Relaxed structures from a DFT study of interstitial Mo in Sb2S3 (Pnma)

They can include metastable forms and reference structures, such as a clean host or a free molecule. Learned potentials proposed many of the starting structures, and made any amorphous part.

A periodic cell (MoS36Sb24, charge +4, atomic moments summing to 1.7 μB), relaxed in r2SCAN+rVV10 with forces of up to 0.13 eV/Å left:
61
Lattice="0 0 -11.2231 0 -11.4668 0 -11.522 0 0" pbc="T T T"
Sb -9.64 -6.986 -10.545
Sb -5.762 -6.998 -10.394
Sb -1.99 -7.007 -10.349
S -9.58 -1.449 -10.053
S -2.216 -1.219 -10.098
S -5.572 -1.285 -10.047
S -9.629 -9.309 -9.585
S -5.723 -9.376 -9.424
Sb -3.831 -2.938 -9.352
Mo -3.884 -10.984 -9.275
S -1.994 -9.351 -9.337
S -7.671 -6.365 -8.772
S -0.052 -6.352 -8.76
S -3.875 -6.254 -8.652
Sb -11.446 -2.458 -8.662
Sb -7.672 -2.471 -8.731
S -7.637 -0.422 -7.3
S -0.013 -0.387 -7.293
S -3.816 -0.423 -7.194
Sb -11.492 -8.318 -7.108
Sb -7.707 -8.304 -7.096
Sb -3.835 -8.219 -6.994
S -9.624 -3.293 -6.791
S -5.747 -3.381 -6.548
S -1.877 -3.335 -6.532
S -9.593 -7.111 -5.947
S -5.835 -7.105 -5.859
S -1.835 -7.115 -5.868
Sb -9.564 -1.045 -5.655
Sb -5.818 -1.167 -5.453
Sb -1.8 -1.122 -5.412
Sb -3.789 -4.455 -4.959
Sb -11.494 -4.538 -4.783
Sb -7.601 -4.549 -4.786
S -11.507 -9.973 -4.582
S -7.782 -9.984 -4.586
S -3.89 -9.847 -4.629
S -11.472 -2.251 -3.794
S -3.818 -2.263 -3.819
S -7.69 -2.248 -3.838
Sb -5.853 -8.773 -3.399
Sb -1.914 -8.779 -3.39
Sb -9.638 -8.864 -3.277
S -5.734 -5.173 -3.116
S -1.882 -5.167 -3.112
S -9.565 -5.157 -3.042
S -5.833 -11.017 -2.053
S -1.912 -11.01 -2.05
S -9.642 -10.972 -1.808
Sb -5.817 -3.145 -1.663
Sb -1.778 -3.14 -1.675
Sb -9.558 -3.19 -1.43
S -3.872 -8.029 -1.245
S -7.656 -8.096 -0.974
S -0.082 -8.098 -0.971
Sb -3.874 -10.37 -0.75
S -3.818 -4.261 -0.346
S -7.581 -4.249 -0.232
S 0 -4.239 -0.239
Sb -7.785 -10.38 -0.069
Sb -11.484 -10.36 -0.029

A periodic cell (MoS36Sb24, charge +2, atomic moments summing to 1.7 μB), relaxed in r2SCAN+rVV10 with forces of up to 0.16 eV/Å left:
61
Lattice="0 0 -11.2231 0 -11.4668 0 -11.522 0 0" pbc="T T T"
Sb -9.576 -6.95 -10.565
Sb -5.708 -6.994 -10.455
Sb -1.929 -6.988 -10.417
S -9.607 -1.386 -10.114
S -5.58 -1.268 -10.068
S -2.13 -1.282 -10.098
S -9.591 -9.287 -9.64
Mo -3.839 -10.922 -9.474
S -5.74 -9.32 -9.43
S -1.946 -9.292 -9.278
Sb -3.859 -2.699 -8.879
S -7.656 -6.36 -8.801
S -11.513 -6.344 -8.787
Sb -7.685 -2.449 -8.781
Sb -0.004 -2.404 -8.806
S -3.833 -6.272 -8.707
S -3.828 -0.631 -7.315
S -7.667 -0.449 -7.294
S -0.019 -0.431 -7.297
Sb -11.45 -8.319 -7.159
Sb -3.758 -8.318 -7.189
Sb -7.687 -8.309 -7.141
S -9.601 -3.365 -6.696
S -5.775 -3.42 -6.559
S -1.885 -3.412 -6.553
S -9.551 -7.093 -5.954
S -5.783 -7.173 -5.947
S -1.793 -7.149 -5.921
Sb -9.594 -1.136 -5.596
Sb -5.825 -1.183 -5.492
Sb -1.849 -1.174 -5.479
Sb -3.808 -4.532 -4.882
Sb -11.475 -4.561 -4.835
Sb -7.666 -4.564 -4.814
S -3.858 -9.916 -4.695
S -11.486 -9.981 -4.612
S -7.753 -9.988 -4.603
S -7.697 -2.269 -3.852
S -11.496 -2.287 -3.825
S -3.833 -2.307 -3.827
Sb -5.798 -8.778 -3.502
Sb -1.902 -8.793 -3.475
Sb -9.618 -8.858 -3.302
S -5.76 -5.2 -3.11
S -1.879 -5.206 -3.12
S -9.576 -5.186 -3.043
S -5.787 -10.988 -2.08
S -1.89 -11.009 -2.087
S -9.616 -10.955 -1.827
Sb -5.739 -3.208 -1.573
Sb -1.894 -3.214 -1.598
Sb -9.577 -3.195 -1.471
S -3.828 -7.974 -1.251
S -7.628 -8.073 -1.037
S -0.045 -8.069 -1.039
Sb -3.826 -10.338 -0.777
S -3.817 -4.294 -0.297
S -7.618 -4.258 -0.227
S -0.005 -4.255 -0.239
Sb -11.46 -10.314 -0.059
Sb -7.719 -10.346 -0.093

A periodic cell (MoS36Sb24), relaxed in r2SCAN+rVV10 with forces of up to 0.12 eV/Å left:
61
Lattice="0 0 -11.2231 0 -11.4668 0 -11.522 0 0" pbc="T T T"
Sb -9.581 -6.963 -10.569
Sb -5.706 -6.956 -10.478
Sb -1.941 -6.934 -10.446
S -9.646 -1.375 -10.073
S -5.557 -1.225 -10.005
S -2.219 -1.222 -9.989
S -9.616 -9.274 -9.642
S -5.893 -9.307 -9.48
S -1.851 -9.313 -9.461
Mo -3.913 -10.728 -9.289
Sb -3.899 -2.772 -8.903
S -7.664 -6.355 -8.793
S -11.517 -6.3 -8.775
Sb -7.732 -2.435 -8.761
Sb -0.072 -2.399 -8.791
S -3.834 -6.529 -8.735
Sb -3.497 -8.794 -7.395
S -3.878 -0.728 -7.297
S -7.654 -0.441 -7.293
S -0.042 -0.437 -7.267
Sb -7.649 -8.371 -7.223
Sb -11.438 -8.16 -6.995
S -9.572 -3.357 -6.712
S -5.797 -3.463 -6.499
S -1.898 -3.447 -6.486
S -5.633 -7.474 -6.106
S -9.435 -7.09 -5.917
S -1.483 -6.913 -5.586
Sb -9.62 -1.159 -5.551
Sb -5.799 -1.162 -5.532
Sb -1.853 -1.168 -5.447
Sb -3.867 -4.558 -4.852
Sb -7.742 -4.592 -4.777
Sb -0.058 -4.63 -4.8
S -7.732 -10.035 -4.584
S -3.817 -10.036 -4.647
S -0.004 -9.978 -4.601
S -7.74 -2.308 -3.815
S -3.855 -2.311 -3.826
S -11.501 -2.209 -3.819
Sb -5.768 -8.804 -3.651
Sb -1.881 -8.763 -3.49
Sb -9.592 -8.887 -3.222
S -5.788 -5.201 -3.065
S -9.61 -5.233 -2.959
S -1.891 -5.118 -3.039
S -5.757 -10.959 -1.992
S -1.937 -10.981 -1.985
S -9.626 -11 -1.872
Sb -5.768 -3.162 -1.58
Sb -1.885 -3.087 -1.551
Sb -9.593 -3.183 -1.505
S -3.83 -7.891 -1.191
S -7.689 -8.085 -1.1
S -0.02 -8.106 -1.09
Sb -3.847 -10.241 -0.65
S -3.807 -4.215 -0.299
S -7.631 -4.202 -0.224
S -0.029 -4.185 -0.21
Sb -11.459 -10.374 -0.122
Sb -7.659 -10.311 -0.032

A periodic cell (MoS36Sb24, atomic moments summing to 1.6 μB), relaxed in r2SCAN+rVV10 with forces of up to 0.12 eV/Å left:
61
Lattice="0 0 -11.2231 0 -11.4668 0 -11.522 0 0" pbc="T T T"
Sb -9.576 -6.979 -10.447
Sb -5.68 -6.957 -10.425
Sb -1.929 -6.775 -10.388
S -9.515 -1.539 -10.2
S -5.797 -1.464 -10.119
S -1.908 -9.273 -9.88
S -1.947 -1.193 -9.893
S -5.719 -9.306 -9.65
S -9.602 -9.288 -9.605
Sb -11.44 -2.591 -8.882
Sb -7.659 -2.602 -8.859
Sb -3.884 -2.626 -8.891
S -7.65 -6.312 -8.776
S -3.789 -6.418 -8.746
S -0.051 -6.414 -8.738
Mo -1.834 -10.818 -8.088
S -11.297 -0.414 -7.605
S -3.908 -0.46 -7.448
S -7.714 -0.573 -7.306
Sb -7.667 -8.249 -7.009
Sb -3.533 -8.8 -6.876
Sb -0.16 -8.481 -6.907
S -9.695 -3.379 -6.654
S -5.688 -3.357 -6.565
S -1.938 -3.219 -6.583
S -9.625 -7.144 -5.968
S -1.927 -7.129 -5.899
S -6.092 -6.96 -5.667
Sb -2.138 -0.855 -5.631
Sb -9.617 -1.183 -5.498
Sb -6.018 -1.163 -5.404
Sb -11.484 -4.473 -4.868
Sb -3.79 -4.431 -4.885
Sb -7.581 -4.793 -4.842
S -7.694 -10.019 -4.656
S -3.843 -9.984 -4.554
S -11.516 -9.949 -4.632
S -7.732 -2.219 -3.888
S -11.498 -2.259 -3.807
S -3.925 -2.28 -3.692
Sb -9.591 -8.886 -3.279
Sb -5.86 -8.846 -3.308
Sb -1.903 -8.838 -3.179
S -9.578 -5.218 -3.115
S -5.769 -5.169 -3.085
S -1.896 -5.161 -3.086
S -9.565 -11.023 -1.962
S -1.889 -11.032 -1.989
S -5.809 -11.009 -1.946
Sb -1.911 -3.124 -1.708
Sb -9.567 -3.213 -1.498
Sb -5.769 -3.132 -1.537
S -11.484 -8.141 -1.206
S -3.851 -8.105 -1.226
S -7.696 -8.093 -1.11
Sb -11.442 -10.426 -0.272
Sb -3.913 -10.387 -0.286
S -7.654 -4.355 -0.283
S -3.81 -4.152 -0.294
S -0.007 -4.207 -0.288
Sb -7.656 -10.313 -0.028

A periodic cell (MoS36Sb24, charge -2), relaxed in r2SCAN+rVV10 with forces of up to 0.15 eV/Å left:
61
Lattice="0 0 -11.2231 0 -11.4668 0 -11.522 0 0" pbc="T T T"
Sb -9.626 -6.923 -10.379
Sb -5.677 -6.95 -10.443
Sb -1.863 -6.793 -10.362
S -9.568 -1.458 -10.164
S -5.886 -1.507 -10.237
S -1.782 -9.34 -9.903
S -2.051 -1.188 -9.814
S -9.63 -9.273 -9.63
S -5.771 -9.272 -9.632
Sb -7.75 -2.593 -8.92
Sb -4.018 -2.629 -8.912
S -3.742 -6.468 -8.75
S -7.679 -6.287 -8.769
Sb -11.513 -2.56 -8.825
S -0.024 -6.371 -8.718
Mo -2.165 -10.779 -8.04
S -4.214 -0.368 -7.662
S -11.416 -0.305 -7.574
S -7.674 -0.583 -7.3
Sb -3.658 -8.775 -6.858
Sb -0.392 -8.829 -6.858
Sb -7.696 -8.204 -6.936
S -9.716 -3.348 -6.657
S -1.837 -3.255 -6.652
S -5.692 -3.37 -6.603
S -1.965 -7.194 -5.848
S -9.463 -6.971 -5.794
Sb -1.633 -0.822 -5.808
S -6.011 -6.916 -5.7
Sb -5.795 -1.151 -5.495
Sb -9.376 -1.219 -5.409
Sb -7.72 -5.057 -4.903
Sb -0.036 -4.487 -4.91
Sb -3.882 -4.423 -4.892
S -7.655 -9.957 -4.655
S -3.873 -10.03 -4.531
S -0.016 -9.979 -4.533
S -7.652 -2.196 -3.9
S -3.81 -2.216 -3.847
S -11.351 -2.384 -3.651
Sb -5.799 -8.857 -3.268
Sb -9.54 -8.818 -3.227
Sb -1.933 -8.846 -3.194
S -5.722 -5.163 -3.116
S -1.92 -5.151 -3.1
S -9.551 -5.32 -3.038
S -9.53 -10.999 -1.979
S -5.795 -10.998 -1.918
S -1.937 -11.031 -1.948
Sb -1.859 -3.107 -1.728
Sb -9.539 -3.223 -1.645
Sb -5.755 -3.145 -1.531
S -11.475 -8.142 -1.255
S -3.855 -8.111 -1.151
S -7.687 -8.072 -1.129
Sb -11.476 -10.412 -0.253
S -7.574 -4.353 -0.285
S -11.507 -4.14 -0.306
S -3.78 -4.146 -0.309
Sb -3.928 -10.399 -0.219
Sb -7.72 -10.295 -0.046

A periodic cell (MoS36Sb24, charge -2, atomic moments summing to 1.6 μB), relaxed in r2SCAN+rVV10 with forces of up to 0.13 eV/Å left:
61
Lattice="0 0 -11.2231 0 -11.4668 0 -11.522 0 0" pbc="T T T"
Sb -9.656 -6.929 -10.407
Sb -5.704 -6.925 -10.436
Sb -1.921 -6.759 -10.411
S -5.876 -1.498 -10.239
S -9.572 -1.475 -10.141
S -1.948 -9.258 -9.892
S -1.954 -1.185 -9.854
S -5.791 -9.262 -9.655
S -9.637 -9.272 -9.64
Sb -7.717 -2.576 -8.891
Sb -3.956 -2.532 -8.881
S -3.804 -6.405 -8.77
S -7.708 -6.288 -8.777
Sb -11.458 -2.615 -8.793
S -0.069 -6.417 -8.748
Mo -1.997 -10.842 -8.032
S -4.171 -0.363 -7.614
S -11.378 -0.428 -7.477
S -7.655 -0.575 -7.293
Sb -3.618 -8.809 -6.881
Sb -0.271 -8.839 -6.897
Sb -7.708 -8.199 -6.94
S -5.661 -3.373 -6.616
S -9.689 -3.35 -6.648
S -1.866 -3.221 -6.603
S -1.906 -7.23 -5.907
S -9.438 -6.939 -5.765
S -5.988 -6.934 -5.732
Sb -1.7 -0.807 -5.689
Sb -5.772 -1.171 -5.471
Sb -9.35 -1.203 -5.399
Sb -7.696 -5.065 -4.917
Sb -3.868 -4.458 -4.887
Sb -0.019 -4.469 -4.896
S -7.718 -9.957 -4.659
S -3.881 -10.02 -4.568
S -0.039 -10.004 -4.553
S -7.621 -2.205 -3.889
S -3.841 -2.258 -3.806
S -11.357 -2.346 -3.674
Sb -5.825 -8.845 -3.26
Sb -9.563 -8.842 -3.23
Sb -1.942 -8.847 -3.218
S -9.557 -5.29 -3.057
S -5.719 -5.204 -3.1
S -1.902 -5.159 -3.102
S -9.6 -11.01 -1.95
S -5.814 -10.995 -1.945
S -1.954 -11.014 -1.948
Sb -1.857 -3.123 -1.717
Sb -9.534 -3.216 -1.632
Sb -5.746 -3.165 -1.55
S -11.521 -8.108 -1.236
S -7.727 -8.091 -1.171
S -3.912 -8.093 -1.218
S -7.598 -4.352 -0.299
S -11.498 -4.158 -0.311
S -3.774 -4.148 -0.312
Sb -11.503 -10.367 -0.223
Sb -3.924 -10.361 -0.209
Sb -7.708 -10.311 -0.078

A periodic cell (MoS36Sb24, charge -4, atomic moments summing to 1.6 μB), relaxed in r2SCAN+rVV10 with forces of up to 0.13 eV/Å left:
61
Lattice="0 0 -11.2231 0 -11.4668 0 -11.522 0 0" pbc="T T T"
Sb -3.84 -10.217 -11.221
S -6.009 -1.371 -10.494
Sb -5.792 -6.839 -10.444
Sb -9.724 -6.836 -10.297
S -9.564 -1.379 -10.18
Sb -1.855 -5.885 -10.143
S -1.906 -1.338 -9.91
S -1.945 -9.207 -9.731
S -9.698 -9.174 -9.592
S -5.809 -9.157 -9.649
Sb -7.624 -2.662 -9.273
Sb -3.343 -3.525 -9.212
Sb -11.42 -2.644 -9.088
S -7.75 -6.244 -8.767
S -3.999 -6.222 -8.692
S -11.49 -6.179 -8.558
Mo -2.097 -11.036 -8.02
S -4.395 -0.257 -7.827
S -11.396 -0.526 -7.471
S -7.653 -0.652 -7.326
Sb -3.703 -9.105 -6.829
Sb -0.4 -9.005 -6.819
Sb -7.712 -8.24 -6.8
S -9.638 -3.46 -6.543
S -5.665 -3.496 -6.511
S -1.88 -3.4 -6.547
S -2.008 -7.33 -5.948
S -5.951 -6.929 -5.754
Sb -5.636 -1.09 -5.829
S -9.489 -7.001 -5.737
Sb -1.674 -0.985 -5.727
Sb -9.304 -1.261 -5.474
Sb -7.548 -4.912 -4.894
Sb -11.435 -4.607 -4.904
Sb -3.836 -4.496 -4.851
S -7.712 -9.944 -4.634
S -3.9 -10.117 -4.5
S -0.07 -10.098 -4.519
S -7.68 -2.281 -3.802
S -3.766 -2.299 -3.757
S -11.367 -2.433 -3.638
Sb -9.596 -8.83 -3.217
Sb -5.817 -8.791 -3.18
Sb -1.946 -8.868 -3.133
S -9.543 -5.282 -3.019
S -5.741 -5.156 -3.046
S -1.86 -5.196 -3.018
S -9.605 -10.986 -1.92
S -5.837 -10.929 -1.89
Sb -1.845 -3.036 -1.878
S -1.973 -10.995 -1.837
Sb -9.52 -3.11 -1.826
Sb -5.842 -2.955 -1.559
S -0.06 -8.083 -1.249
S -7.74 -8.032 -1.228
S -3.886 -8.049 -1.201
S -3.875 -4.154 -0.423
S -7.593 -4.284 -0.309
S -11.485 -4.041 -0.284
Sb -7.678 -10.308 -0.156
Sb -0.036 -10.238 -0.056

A periodic cell (MoS36Sb24, charge +6), relaxed in r2SCAN+rVV10 with forces of up to 0.18 eV/Å left:
61
Lattice="0 0 -11.2231 0 -11.4668 0 -11.522 0 0" pbc="T T T"
Sb -7.707 -10.244 -10.972
Sb -1.926 -6.791 -10.483
Sb -5.795 -6.951 -10.443
Sb -9.58 -6.948 -10.419
S -1.951 -1.669 -10.315
S -9.642 -1.62 -10.095
S -5.745 -1.632 -10.107
S -9.629 -9.228 -9.426
S -5.748 -9.229 -9.443
Sb -11.463 -3.107 -9.297
Sb -3.922 -3.122 -9.29
S -1.904 -8.975 -9.027
Mo -1.916 -11.237 -8.931
Sb -7.688 -2.738 -8.83
S -7.684 -6.275 -8.671
S -11.485 -6.193 -8.677
S -3.884 -6.196 -8.695
S -3.591 -0.21 -7.625
S -0.251 -0.224 -7.614
S -7.678 -0.56 -7.429
Sb -7.678 -8.265 -7.15
Sb -11.458 -8.189 -6.988
Sb -3.881 -8.188 -6.991
S -9.688 -3.405 -6.673
S -5.66 -3.422 -6.676
S -1.916 -3.51 -6.619
S -9.514 -7.138 -5.77
S -5.82 -7.138 -5.789
S -1.91 -7.113 -5.795
Sb -9.457 -1.179 -5.657
Sb -5.883 -1.198 -5.673
Sb -1.911 -1.354 -5.499
Sb -11.495 -4.594 -4.944
Sb -7.664 -4.611 -4.879
Sb -3.815 -4.604 -4.932
S -3.88 -9.984 -4.604
S -0.021 -9.974 -4.606
S -7.701 -10.109 -4.414
S -7.661 -2.129 -4.058
S -3.745 -2.284 -3.866
S -0.073 -2.27 -3.892
Sb -1.948 -8.894 -3.362
Sb -9.634 -8.934 -3.259
Sb -5.783 -8.93 -3.267
S -1.902 -5.23 -3.126
S -9.551 -5.064 -3.14
S -5.8 -5.082 -3.141
S -1.935 -11.012 -1.863
Sb -1.916 -3.11 -1.922
S -9.723 -10.998 -1.69
S -5.662 -10.986 -1.681
Sb -5.845 -3.153 -1.481
Sb -9.499 -3.14 -1.465
S -7.696 -8.098 -0.941
S -3.747 -8.016 -0.893
S -0.103 -8.024 -0.904
S -11.447 -4.326 -0.366
S -3.863 -4.312 -0.383
S -7.667 -4.368 -0.259
Sb -3.858 -10.33 -0.15
Sb -0.035 -10.344 -0.185

A periodic cell (MoS36Sb24, charge -3, atomic moments summing to 0.9 μB), relaxed in r2SCAN+rVV10 with forces of up to 0.11 eV/Å left:
61
Lattice="0 0 -11.2231 0 -11.4668 0 -11.522 0 0" pbc="T T T"
S -5.988 -1.375 -10.464
Sb -5.761 -6.887 -10.432
Sb -9.718 -6.829 -10.28
S -9.56 -1.382 -10.183
Sb -1.852 -5.895 -10.137
S -1.928 -1.34 -9.958
S -1.859 -9.258 -9.669
S -9.679 -9.184 -9.607
S -5.831 -9.207 -9.624
Sb -7.625 -2.656 -9.254
Sb -3.354 -3.505 -9.234
Sb -11.433 -2.622 -9.079
S -7.749 -6.252 -8.751
S -3.98 -6.249 -8.701
S -11.472 -6.155 -8.555
Mo -2.211 -11.06 -8.057
S -4.255 -0.614 -7.788
S -11.471 -0.466 -7.53
S -7.642 -0.62 -7.328
Sb -3.689 -9.027 -6.781
Sb -0.442 -9.01 -6.839
Sb -7.739 -8.211 -6.821
S -9.651 -3.425 -6.569
S -1.874 -3.367 -6.563
S -5.687 -3.494 -6.503
S -2.036 -7.307 -5.984
S -9.55 -7.046 -5.75
S -5.973 -6.917 -5.748
Sb -5.715 -1.112 -5.746
Sb -1.678 -0.951 -5.722
Sb -9.319 -1.24 -5.479
Sb -7.521 -4.861 -4.902
Sb -11.403 -4.587 -4.909
Sb -3.809 -4.471 -4.87
S -7.668 -9.936 -4.6
S -3.904 -10.106 -4.508
S -0.1 -10.064 -4.528
S -7.668 -2.229 -3.861
S -3.757 -2.266 -3.785
S -11.373 -2.411 -3.651
Sb -9.574 -8.823 -3.194
Sb -5.82 -8.782 -3.192
Sb -1.935 -8.851 -3.095
S -5.744 -5.117 -3.066
S -9.551 -5.27 -3.036
S -1.862 -5.187 -3.037
S -9.601 -10.999 -1.937
S -5.793 -10.92 -1.872
Sb -1.849 -3.03 -1.893
S -1.981 -10.993 -1.842
Sb -9.541 -3.133 -1.785
Sb -5.853 -2.948 -1.532
S -7.739 -8.051 -1.244
S -0.056 -8.1 -1.248
S -3.845 -8.052 -1.111
S -3.883 -4.154 -0.447
S -7.6 -4.287 -0.296
S -11.475 -4.026 -0.296
Sb -11.517 -10.268 -0.08
Sb -7.679 -10.314 -0.136
Sb -3.86 -10.262 -0.03

A periodic cell (MoS36Sb24, charge -3, atomic moments summing to 2.4 μB), relaxed in r2SCAN+rVV10 with forces of up to 0.11 eV/Å left:
61
Lattice="0 0 -11.2231 0 -11.4668 0 -11.522 0 0" pbc="T T T"
Sb -5.813 -6.87 -10.488
S -6.009 -1.4 -10.468
Sb -9.716 -6.883 -10.315
S -9.566 -1.391 -10.185
Sb -1.923 -5.976 -10.149
S -1.909 -1.397 -9.994
S -1.947 -9.227 -9.714
S -5.813 -9.164 -9.633
S -9.714 -9.195 -9.545
Sb -7.636 -2.683 -9.251
Sb -3.352 -3.577 -9.232
Sb -11.424 -2.655 -9.121
S -7.757 -6.276 -8.755
S -4.016 -6.223 -8.692
S -0.007 -6.195 -8.565
Mo -2.155 -11.159 -8.123
S -4.478 -0.153 -7.846
S -11.412 -0.476 -7.484
S -7.672 -0.649 -7.332
Sb -7.696 -8.27 -6.891
Sb -3.569 -9.114 -6.806
Sb -0.164 -8.565 -6.78
S -9.653 -3.447 -6.553
S -5.63 -3.496 -6.514
S -1.878 -3.425 -6.534
S -1.964 -7.21 -5.883
S -9.676 -7.149 -5.891
Sb -5.665 -1.082 -5.842
Sb -1.683 -0.999 -5.77
S -6.038 -6.955 -5.739
Sb -9.341 -1.247 -5.49
Sb -7.408 -4.706 -4.881
Sb -11.337 -4.619 -4.855
Sb -3.7 -4.5 -4.84
S -7.718 -9.962 -4.636
S -0.076 -9.994 -4.571
S -3.898 -10.081 -4.488
S -7.654 -2.243 -3.857
S -3.73 -2.309 -3.721
S -11.368 -2.438 -3.612
Sb -9.619 -8.883 -3.16
Sb -5.856 -8.804 -3.24
Sb -1.939 -8.845 -3.104
S -5.735 -5.133 -3.051
S -9.527 -5.306 -3.023
S -1.85 -5.196 -3
S -9.612 -11.014 -1.905
S -5.848 -10.927 -1.883
Sb -1.864 -3.01 -1.896
S -1.963 -10.985 -1.838
Sb -9.558 -3.177 -1.75
Sb -5.861 -2.959 -1.512
S -0.044 -8.1 -1.219
S -7.767 -8.041 -1.172
S -3.899 -8.031 -1.175
S -3.898 -4.175 -0.436
S -7.601 -4.322 -0.279
S -11.447 -4.095 -0.263
Sb -7.665 -10.327 -0.133
Sb -0.064 -10.265 -0.029
Sb -3.857 -10.209 -0.006

A periodic cell (MoS36Sb24, charge -1, atomic moments summing to 0.8 μB), relaxed in r2SCAN+rVV10 with forces of up to 0.13 eV/Å left:
61
Lattice="0 0 -11.2231 0 -11.4668 0 -11.522 0 0" pbc="T T T"
Sb -9.636 -6.931 -10.388
Sb -5.678 -6.945 -10.434
Sb -1.885 -6.763 -10.387
S -5.856 -1.504 -10.207
S -9.577 -1.456 -10.127
S -1.899 -9.285 -9.878
S -1.964 -1.186 -9.87
S -5.795 -9.282 -9.653
S -9.634 -9.288 -9.648
Sb -7.724 -2.568 -8.863
Sb -3.956 -2.606 -8.903
S -3.784 -6.417 -8.773
S -7.697 -6.279 -8.773
Sb -11.481 -2.596 -8.826
S -0.036 -6.399 -8.732
Mo -2.053 -10.817 -8.086
S -4.08 -0.428 -7.586
S -11.465 -0.411 -7.461
S -7.643 -0.553 -7.298
Sb -7.705 -8.192 -6.957
Sb -3.61 -8.782 -6.851
Sb -0.319 -8.821 -6.881
S -5.661 -3.36 -6.629
S -9.689 -3.329 -6.65
S -1.881 -3.221 -6.597
S -1.921 -7.191 -5.897
S -9.446 -6.956 -5.769
S -5.992 -6.932 -5.732
Sb -1.711 -0.839 -5.64
Sb -9.35 -1.191 -5.402
Sb -5.8 -1.171 -5.448
Sb -7.703 -5.055 -4.918
Sb -0.008 -4.461 -4.902
Sb -3.862 -4.447 -4.901
S -7.686 -9.953 -4.638
S -3.876 -10.016 -4.578
S -0.048 -9.999 -4.561
S -7.631 -2.198 -3.899
S -3.833 -2.242 -3.816
S -11.384 -2.304 -3.722
Sb -5.819 -8.843 -3.272
Sb -9.547 -8.832 -3.223
Sb -1.934 -8.839 -3.203
S -9.579 -5.26 -3.065
S -5.736 -5.183 -3.113
S -1.898 -5.151 -3.109
S -9.59 -11.019 -1.972
S -5.801 -11.004 -1.953
S -1.958 -11.031 -1.977
Sb -1.865 -3.124 -1.715
Sb -9.534 -3.211 -1.593
Sb -5.759 -3.16 -1.546
S -11.519 -8.134 -1.244
S -7.719 -8.101 -1.186
S -3.873 -8.112 -1.161
Sb -11.492 -10.413 -0.285
Sb -3.955 -10.412 -0.251
S -7.617 -4.342 -0.293
S -11.499 -4.158 -0.299
S -3.782 -4.157 -0.325
Sb -7.724 -10.3 -0.05

A periodic cell (MoS36Sb24, charge -1, atomic moments summing to 2.3 μB), relaxed in r2SCAN+rVV10 with forces of up to 0.12 eV/Å left:
61
Lattice="0 0 -11.2231 0 -11.4668 0 -11.522 0 0" pbc="T T T"
Sb -9.66 -6.92 -10.428
Sb -5.696 -6.928 -10.442
Sb -1.918 -6.769 -10.406
S -5.84 -1.473 -10.191
S -9.557 -1.456 -10.135
S -1.945 -9.265 -9.901
S -1.945 -1.163 -9.84
S -9.632 -9.266 -9.662
S -5.796 -9.263 -9.662
Sb -3.94 -2.553 -8.86
S -3.803 -6.385 -8.78
S -0.06 -6.4 -8.763
S -7.711 -6.275 -8.797
Sb -11.445 -2.58 -8.822
Sb -7.694 -2.559 -8.846
Mo -1.952 -10.81 -8.013
S -4.059 -0.435 -7.478
S -11.386 -0.472 -7.406
S -7.645 -0.554 -7.288
Sb -7.712 -8.169 -6.953
Sb -3.6 -8.767 -6.88
Sb -0.234 -8.794 -6.876
S -9.657 -3.363 -6.638
S -5.668 -3.374 -6.606
S -1.892 -3.34 -6.636
S -1.888 -7.186 -5.919
S -9.432 -6.911 -5.752
S -5.975 -6.916 -5.755
Sb -1.804 -1.093 -5.599
Sb -9.369 -1.197 -5.417
Sb -5.827 -1.182 -5.426
Sb -7.683 -5.04 -4.941
Sb -11.491 -4.531 -4.866
Sb -3.875 -4.519 -4.868
S -7.72 -9.95 -4.677
S -3.866 -10.015 -4.612
S -0.057 -10.026 -4.592
S -7.638 -2.212 -3.867
S -11.465 -2.292 -3.796
S -3.818 -2.278 -3.825
Sb -9.581 -8.849 -3.252
Sb -5.832 -8.847 -3.287
Sb -1.946 -8.848 -3.231
S -9.596 -5.204 -3.062
S -5.723 -5.189 -3.084
S -1.89 -5.166 -3.09
S -9.611 -11.009 -1.971
S -5.806 -10.997 -1.975
S -1.957 -11.012 -1.972
Sb -1.878 -3.128 -1.693
Sb -9.532 -3.162 -1.568
Sb -5.739 -3.143 -1.545
S -7.723 -8.086 -1.202
S -3.909 -8.095 -1.229
S -0.008 -8.112 -1.248
S -7.629 -4.306 -0.318
S -3.772 -4.155 -0.305
S -11.504 -4.144 -0.297
Sb -11.502 -10.37 -0.24
Sb -3.945 -10.367 -0.24
Sb -7.722 -10.292 -0.088

A periodic cell (MoS36Sb24, charge +1, atomic moments summing to 0.9 μB), relaxed in r2SCAN+rVV10 with forces of up to 0.15 eV/Å left:
61
Lattice="0 0 -11.2231 0 -11.4668 0 -11.522 0 0" pbc="T T T"
Sb -9.588 -6.982 -10.578
Sb -5.708 -6.947 -10.485
Sb -1.946 -6.953 -10.439
S -9.649 -1.388 -10.066
S -5.571 -1.243 -9.976
S -2.199 -1.235 -10.006
S -9.605 -9.29 -9.641
S -5.863 -9.326 -9.588
S -1.887 -9.33 -9.413
Mo -3.921 -10.732 -9.273
Sb -3.882 -2.742 -8.878
S -7.661 -6.366 -8.801
S -0.006 -6.32 -8.774
Sb -0.059 -2.392 -8.768
S -3.852 -6.511 -8.732
Sb -7.748 -2.446 -8.722
Sb -3.525 -8.73 -7.356
S -3.851 -0.71 -7.273
S -7.663 -0.43 -7.286
S -0.059 -0.417 -7.265
Sb -7.662 -8.343 -7.195
Sb -11.432 -8.181 -7.001
S -9.596 -3.333 -6.742
S -5.78 -3.442 -6.523
S -1.896 -3.426 -6.479
S -5.649 -7.427 -6.081
S -9.436 -7.095 -5.916
S -1.476 -6.926 -5.6
Sb -9.63 -1.131 -5.576
Sb -5.829 -1.173 -5.499
Sb -1.841 -1.166 -5.401
Sb -3.85 -4.554 -4.864
Sb -7.719 -4.597 -4.753
Sb -0.054 -4.621 -4.798
S -3.817 -10.011 -4.652
S -11.512 -9.98 -4.604
S -7.744 -10.026 -4.594
S -7.734 -2.288 -3.845
S -3.857 -2.316 -3.817
S -11.491 -2.219 -3.8
Sb -5.772 -8.789 -3.651
Sb -1.869 -8.749 -3.5
Sb -9.602 -8.88 -3.237
S -5.787 -5.204 -3.073
S -9.589 -5.215 -2.977
S -1.887 -5.136 -3.048
S -5.761 -10.966 -2.01
S -1.927 -10.989 -2.007
S -9.644 -11.009 -1.887
Sb -5.763 -3.175 -1.56
Sb -1.887 -3.107 -1.558
Sb -9.585 -3.187 -1.47
S -3.824 -7.904 -1.214
S -7.683 -8.101 -1.089
S -0.031 -8.105 -1.08
Sb -3.841 -10.249 -0.695
S -3.817 -4.233 -0.296
S -7.622 -4.225 -0.207
S -0.018 -4.204 -0.222
Sb -11.437 -10.375 -0.133
Sb -7.679 -10.351 -0.072
